compound  space group  system  theory  bulk modulus K [GPa]  measured
Cd$_{3}$Zn$_{4}$Se$_{7}$  R3, No. 146  -  PET-OMat-S (machine-learned potential)  50  -
SrBiSe3  C2/m  -  DFT-PBEsol  31  -
Y2PtAg  Amm2  -  HSEsol  90  -
Rb$_{2}$TiBrCl$_{5}$  I4mm, No. 107  -  DFT-PBEsol  13  -
SrCa$_{5}$P$_{3}$At$_{3}$  Cm, No. 8  -  DFT-PBEsol  35  -
CdZn2HgSeTe3  Cm  -  N12  44  -
HfSnO4  P2/c  -  DFT-PBEsol  172  -
aurous sulfide  Pn$\bar{3}$m, No. 224  at 2 GPa  DFT-PBEsol  92  Au2S (cubic cuprite-type, Pn-3m) at ambient pressure: bulk modulus = 18.6 GPa (powder, 300 K, diamond-anvil cell synchrotron XRD)
Mg$_{2}$YSi$_{2}$  P4/mmm, No. 123  -  PET-OMAD-S (machine-learned potential)  71  -
TaVGe  Imma  -  DFT-PBEsol  205  -
Nb$_{2}$VMo  P4/mmm, No. 123  -  DFT-PBEsol  207  -
Mg3HfTi2Ir3Ga3  Imm2  -  DFT-PBEsol  158  -
Cd$_{3}$HgZn$_{2}$Se$_{6}$  Cm, No. 8  -  DFT-PBEsol  55  -
TiCu2Ag  P4mm  -  MACE-MPA-0 (machine-learned potential)  106  -
Zn$_{3}$S$_{2}$Te  P3m1, No. 156  -  PET-MAD-S 1.6 (machine-learned potential)  63  -
MnCoNi$_{10}$  C2/m, No. 12  -  PET-OMat-S (machine-learned potential)  185  -
Mg$_{2}$Cd$_{2}$Se$_{3}$Te  Pm, No. 6  -  DFT-PBEsol  46  -
Ga4AlAsSb4  R3m  -  PET-OMAD-S (machine-learned potential)  51  -
Sc$_{2}$PdAu$_{3}$  P4mm, No. 99  -  DFT-PBEsol  139  -
NaGaSe$_{2}$  I4/mcm, No. 140  -  DFT-PBEsol  31  -
Be2Zn2STe3  P-4m2  -  MACE-MPA-0 (machine-learned potential)  57  -
TiTaNbAl  F-43m  -  DFT-PBEsol  162  -
NiLi3  P4/mmm  -  DFT-PBEsol  31  -
Sr$_{2}$NiAl  R3m, No. 160  -  DFT-PBEsol  24  -